| formula | space group | system | expt. | method | remark | result |
|---|---|---|---|---|---|---|
| purple plague (AuAl2) | Fm-3m | -1.2% biaxial strain in the (001) plane | - | hybrid DFT (HSE06) | - | density of states within about 0.2 eV of the Fermi level 0.263 states/eV per atom; mean Fermi velocity 12.32 10⁵ m/s; energy relative to the unstrained cell 1.069 meV/atom; mean in-plane stress, positive in tension -1.079 GPa |
| Pb4MgS4Se | C2/m, #12 | - | - | DFT-LDA | - | volume 23.7 Å³/atom |
| Hf5TiIn2 | C222 | - | - | DFT (r2SCAN) | doubtful: the average over energy may be far from the value at the Fermi level itself, and can even change the other way | density of states within about 0.4 eV of the Fermi level 0.814 states/eV per atom |
| pyrophyllite dehydroxylate (Al2Si4O11) | - | (001) biaxial strain, ε = +0.75% | - | SevenNet-0+D3(BJ) (machine-learned potential) | without LO-TO splitting | highest zone-center phonon 1086 cm-1 |
| Y2GeMoO8 | I-4, #82 | - | - | r2SCAN+D3(BJ) | - | volume 11.8 Å³/atom |
| GaP | P42/mnm | - | GaP (F-43m): volume = 20.24 Å³/atom (diffraction) | DFT (PBEsol) | - | volume 21.2 Å³/atom |
| Ba3As2Sb | P-62m | - | - | DFT (PBEsol) | - | volume 37.1 Å³/atom |
| HgZn2Te3 | C2221 | - | - | LMBJ | - | hole mass (harmonic mean over directions) 0.286 m_e |
| NiLaSb | F-43m, #216 | same cell size and shape as LuNiSb | - | LDA (VWN) | - | magnetic moment 0.00 μB/atom |
| V2Mg2I3Br5 | Cm, #8 | - | - | r2SCAN+D3(BJ)-ATM | not the ground state | magnetic moment 0.50 μB/atom |
| SnCdS2 | P4/mmm, #123 | - | - | LAK | - | volume 23.7 Å³/atom |
| Ba3Ca2SnS6 | C2 | - | - | MACE-MPA-0 (machine-learned potential) | - | formation energy -1.77 eV/atom |
| TiW2Ta3 | P3m1, #156 | - | - | EAM (force field) | - | volume 17.2 Å³/atom |
| lithium oxide | Fm-3m, #225 | - | volume = 8.18 Å³/atom (diffraction) | DFT (PBEsol) | - | volume 8.0 Å³/atom |
| Y2Hf2RuIr3 | I4mm | - | - | OFR2 | - | density of states within about 0.4 eV of the Fermi level 0.469 states/eV per atom |
| RuSe2 | Pa-3 | - | - | DFT (PBEsol) | - | longitudinal speed of sound in a polycrystal 5.995 km/s; transverse speed of sound in a polycrystal 3.519 km/s; elastic Debye temperature 449.2 K |
| SnGeSi4 | I-4m2, #119 | (001) biaxial strain, ε = -0.75% | - | PBEsol on HSE06 bands + spin-orbit coupling | doubtful | electron mobility at 300 K (mean over directions) 886.9 cm²/(V s); electron mobility at 300 K (in the strained plane, on average) 829.5 cm²/(V s); electron mobility at 300 K (normal to the strained plane) 1001 cm²/(V s); hole mobility at 300 K (mean over directions) 5998 cm²/(V s); hole mobility at 300 K (in the strained plane, on average) 6316 cm²/(V s); hole mobility at 300 K (normal to the strained plane) 5362 cm²/(V s) |
| zirconium germanate | Cmmm, #65 | under uniaxial strain of -2.25% in the [100] direction, other dimensions fixed | - | HSE06+BSE | - | refractive index at 589 nm with excitons 2.126 |
| BiTlMgCl6 | P312, #149 | (11-20) in-plane biaxial strain of +2.4%, no out-of-plane cell relaxation | - | DFT (r2SCAN) | - | lowest optical phonon at the zone centre (negative if imaginary) 31.34 cm⁻¹; mean electronic relative permittivity 3.152; long-wavelength refractive index (mean over directions) 1.776 |
| Hg3Te2Cl2 | I2_13, #199 | - | band gap = 3.0 eV | hybrid DFT (HSE06) | - | calculated band gap 2.95 eV |
| RhPdO2 | R-3m | - | - | DFT (r2SCAN) | - | density of states within about 0.4 eV of the Fermi level 0.203 states/eV per atom |
| anti-K2NiF4-type Ca4Sb2O | - | - | - | GW (G₀W₀@r2SCAN) | - | calculated smallest direct gap 2.502 eV |
| Ga2In5P7 | Imm2 | - | - | PET-OMat-S (machine-learned potential) | - | bulk modulus 62 GPa |
| RhLaP | I4_1md, #109 | uniaxial [110] strain of -1.6% | - | DFT (PBEsol) | - | density of states within about 0.2 eV of the Fermi level 0.539 states/eV per atom; energy relative to the unstrained cell 1.851 meV/atom; uniaxial stress, positive in tension -1.951 GPa |